First-principles data

ZrSiC<sub>2</sub> (space group P3m1), (11-20) facet, 4.9 Å thin film by PBE → electron work function 3.46 eV
3R-TaS<sub>2</sub>, 2D sheet, thickness of 2 layers by LDA → electronic DOS in a window of about ±0.2 eV centered on the Fermi energy 0.750 states/eV per atom
Ta<sub>2</sub>NbC<sub>3</sub> (space group Immm), (010) facet, 4.5 Å thin film by r²SCAN (remark: doubtful: it includes the strain energy of another functional's geometry) → γ<sub>surf</sub> 1.74 J m-2
alpha-AgCuPO<sub>4</sub>, neutral antisite Ag on the P sublattice, 28 atoms/cell by PBEsol (remark: doubtful: the cell isn't fully relaxed) → net spin magnetisation per cell 0.441 μB, highest spin moment of any atom 0.215 μB
Nb<sub>2</sub>CO (space group P-6m2), (11-20) facet, 7.5 Å thin film by LDA → electronic DOS in a window of about ±0.2 eV centered on the Fermi energy 0.650 states/eV per atom
Al<sub>5</sub>InAs<sub>3</sub>P<sub>3</sub> (space group P1) by GFN1-xTB (tight binding) → B<sub>0</sub> 64 GPa
Ti<sub>4</sub>Al<sub>2</sub>BC (space group P-3m1), N atom occupying a C lattice site, site fraction 1/4 by PBEsol → a-axis length 3.069 angstrom, lattice parameter c 13.77 angstrom, average distance from the impurity site to the 6 nearest atoms 2.086 angstrom, volume change per atom -0.701 %
ScInGaN<sub>3</sub> (space group P3m1), (11-20) facet, 4.8 Å thin film by RPBE → electron work function 4.16 eV
Al<sub>2</sub>B<sub>2</sub>PN<sub>3</sub> (space group P3m1) by PET-OMat-S (machine-learned potential) → polycrystalline shear modulus in the Voigt-Reuss-Hill approximation 73.64 GPa, polycrystalline Young's modulus (Hill) 195.6 GPa, elastic constant C<sub>11</sub> 290.7 GPa, elastic constant C<sub>12</sub> 158.7 GPa, elastic constant C<sub>13</sub> 89.91 GPa, elastic constant C<sub>33</sub> 460.1 GPa
BPS<sub>4</sub> (space group I222), neutral B vacancy defect, biaxially strained by +2.4% in the (001) plane, cell of 36 atoms by LDA (remark: doubtful: the moment doesn't fit the electron count, so bands are partly filled on this k-mesh) → net spin magnetisation per cell 2.849 μB, highest spin moment of any atom 0.544 μB
NiO (space group Fm-3m), (110) facet, 4.3 Å thin film by optB86b-vdW (remark: doubtful) → electronic DOS in a window of about ±0.2 eV centered on the Fermi energy 0.602 states/eV per atom
NiZn, (110)-oriented film, approx. thickness 12 Å, Mn instead of the outermost Zn by LDA → near-E<sub>F</sub> spin polarization -15.64 %, highest spin moment of any atom 3.699 μB
Bi3SbS3Te3, sheet by PBEsol (remark: doubtful) → ionization potential (IP) 5.70 eV
SnSSe (space group Cm) by PBEsol+D3(BJ) → calculated minimum vertical band gap 0.734 eV
nickeline (NiAs) (space group P63/mmc) by PBE → cell volume per atom 14.6 Å^3/atom; vs experiment: volume 14.07 Å³/atom (diffraction)
ordered SnS<sub>0.5</sub>Se<sub>1.5</sub> (space group Pm), 2D sheet, thickness of 3 layers by PBE+D3 (remark: doubtful) → EA 5.78 eV